First-principles data

formula & space group & case & functional & V/N [Å³/atom] & measured \\
\hline
YTlS2 & P63/mmc & - & DFT (r2SCAN) & 26.2 & - \\
LaYH$_6$O$_6$ & P-6 & under biaxial strain of +2.4% in the (0001) plane & PET-OMat-S (machine-learned potential) & 9.9 & - \\
Sr$_2$HfTiO$_6$ & Amm2 & - & MACE-MPA-0 (machine-learned potential) & 13.4 & - \\
Au$_4$InBi & R3 & - & DFT (r2SCAN) & 20.8 & - \\
Ga3AlSbPAs2 & Pm & - & GFN1-xTB (tight binding) & 24.1 & - \\
FeGe$_2$ & Fmmm & under biaxial strain of -2% in the (110) plane & CHGNet 0.3.0 (machine-learned potential) & 14.2 & - \\
InS & Fm-3m & - & DFT (r2SCAN) & 22.4 & InS (Pnnm): volume 23.29 Å³/atom (diffraction) \\
BaCuSnTe$_4$ & I-4 & - & PET-OMat-S (machine-learned potential) & 33.8 & - \\
NiPt & Pm-3m & - & MEAM (force field) & 12.8 & - \\
MgZnO$_2$ & R-3m & under biaxial strain of -2.4% in the (0001) plane & DFT-LDA & 9.1 & - \\
Cd$_3$HgS$_4$ & Cmmm & - & PET-OMat-S (machine-learned potential) & 21.6 & - \\
Sn$_2$Ge$_3$S$_5$ & C2/m & - & DFT (PBE) & 22.3 & - \\
Ge$_2$Ga$_2$S$_5$ & P-3m1 & - & optB88-vdW & 20.0 & - \\
HfTe & P-6m2 & - & DFT (r2SCAN) & 23.3 & - \\
SnGe$_2$Si$_5$ & P3m1 & under biaxial strain of +0.8% in the (0001) plane & GFN1-xTB (tight binding) & 23.8 & - \\
α-cristobalite SiO$_2$ & - & - & non-SCC DFTB (tight binding) & 13.5 & volume 14.11 Å³/atom (10 K, diffraction) \\